Formula, Symmetry, Theory, Calculated band gap [eV], expt.
TiO2-II, "Pbcn, #60", DD-r2SCANH, 4.35, "TiO2 (Pbcn): band gap 3.18 eV (powder, nanostructure, valence-loss EELS and UV-VIS diffuse reflectance)"
Pd3LaO4, "Pm-3n, #223", r²SCAN, 0.00, -
pyrite-type PtP2, -, r2SCAN+rVV10, 1.37, -
SnTi2O6, "Pnnm, #58", HSE06, 3.48, -
Zr4FeCa4Ge7O28, "P1, #1", HSE06, 2.19, -
CuGePS, "Pca21, #29", HSE06, 1.28, -
NiSi16N31, "R3, #146", HSE06, 2.36, -
BeP2, "I41/amd, #141", HSE06, 0.38, -